## B2AsSb (R3m), at 8 GPa
PET-OMat-S (machine-learned potential) results
mean atomic volume: 15.2 Å3/atom

## nitratine (NaNO3) (R-3c), at 7.5 GPa
DFT (PBEsol) results
mean atomic volume: 10.4 Å3/atom
experiment: NaNO3 (R-3c) at ambient pressure: volume 12.69 Å³/atom (diffraction)

## GaP
PET-OMat-S (machine-learned potential) results
mean atomic volume: 20.9 Å3/atom
experiment: volume 20.24 Å³/atom (diffraction)

## B2 CoAl (Pm-3m)
optB86b-vdW results
mean atomic volume: 11.4 Å3/atom

## Al, biaxial ε∥ = +0.8%, (111) plane
DFT-LDA results
mean atomic volume: 15.9 Å3/atom
experiment: unstrained Al (Fm-3m): volume 16.60 Å³/atom (diffraction)

## InAl2N3 (P3m1)
DFT (PBE) results
mean atomic volume: 12.4 Å3/atom

## Cu2La (P6/mmm)
DFT (PBE) results
mean atomic volume: 21.3 Å3/atom
experiment: volume 20.76 Å³/atom (diffraction)

## Ga2Sr (P6/mmm)
RPBE results
mean atomic volume: 27.5 Å3/atom